DFT results

1. VRh (P2/m, #10): GGA-PBEsol volume 13 Å³/atom; vs experiment: VRh (P4/mmm): volume = 13.58 Å³/atom (diffraction)
2. TaNi2Ga (Fm-3m): MS-B86bl volume 13 Å³/atom; vs experiment: volume = 13.05 Å³/atom (diffraction)
3. Nb2PtAl3 (Cmmm, #65): HISS volume 16 Å³/atom
4. V5Mo (P-3m1), -1.2% biaxial strain in the (0001) plane: HSE volume 13 Å³/atom
5. Ti2TaC3 (P-3m1, #164): MS0 volume 10 Å³/atom
6. BaMgAuGa2 (Imm2, #44): HSE volume 24 Å³/atom
7. molybdenum (Mo), -1% uniaxial strain along [110]: r²SCAN volume 16 Å³/atom; vs experiment: unstrained Mo (Im-3m): volume = 15.59 Å³/atom (diffraction)
8. aluminum arsenide (AlAs) (P42/mnm, #136): r²SCAN volume 24 Å³/atom; vs experiment: AlAs (F-43m): volume = 22.67 Å³/atom (diffraction)
9. chalcopyrite AuInTe2: r²SCAN volume 33 Å³/atom
10. W5Pt (Cmmm): PET-OMat-S (machine-learned potential) volume 16 Å³/atom
11. Rb2CdF2I2 (I4/mmm, #139): r²SCAN volume 29 Å³/atom
12. CsScO2 (P63/mmc): r²SCAN volume 16 Å³/atom
13. YTiSe (P4/nmm, #129): HSE volume 22 Å³/atom
14. SrZrSeO6 (P312, #149): OFR2 volume 14 Å³/atom
15. Pd2Au (Immm, #71): PET-OMAD-S (machine-learned potential) volume 15 Å³/atom
16. HfSnO4 (Cmmm), at 7.5 GPa: GGA-PBEsol volume 12 Å³/atom
17. Li2RhO2F (P-3m1, #164): SevenNet-0 (machine-learned potential) volume 10 Å³/atom
18. SrAs2O6 (P-31m): LDA volume 12 Å³/atom
19. Ga2AlBN4 (P-42m), +0.75% biaxial strain in the (001) plane: MS2 volume 10 Å³/atom
20. Li2Sn2Se3 (C2/m, #12): PET-OMAD-S (machine-learned potential) volume 23 Å³/atom
21. ZrPtZn2 (F-43m, #216): vdW-DF3-opt1 volume 16 Å³/atom
22. Heusler TaRu2Al: PET-OMAD-S (machine-learned potential) volume 14 Å³/atom
23. Ba5Ta4O15 (P-3m1), -0.8% uniaxial strain along [1-100]: GGA-PBEsol volume 14 Å³/atom; vs experiment: unstrained Ba5Ta4O15 (P-3m1): volume = 14.23 Å³/atom (diffraction)
24. Ti2CSb (R-3m, #166): PET-OMat-S (machine-learned potential) volume 15 Å³/atom
25. 1T-HfSe2 (P-3m1), at 3 GPa: HSE06+D3(BJ) volume 22 Å³/atom
26. tellurium dioxide (TeO2) (C2, #5), -3% biaxial strain in the (100) plane: PET-OMAD-S+D3(BJ) (machine-learned potential) (remark: doubtful: it relaxed to a cell whose proportions differ from the given one's by over 8%) volume 14 Å³/atom; vs experiment: unstrained TeO2 (P41212): volume = 14.66 Å³/atom (diffraction)
27. LiSnP (P3m1, #156): rev-vdW-DF2 volume 23 Å³/atom
28. SnSi6C (Pm), -1.5% biaxial strain in the (100) plane: HSE volume 18 Å³/atom
29. Ti2HfC3 (Immm, #71): GGA-PBEsol volume 11 Å³/atom
30. Pb3ZnSeTe3 (Amm2, #38): LDA volume 30 Å³/atom
31. PtSSe (P3m1, #156), at 4 GPa: HSE06+D3(BJ) volume 17 Å³/atom
32. YInCO (P63mc, #186): LDA volume 15 Å³/atom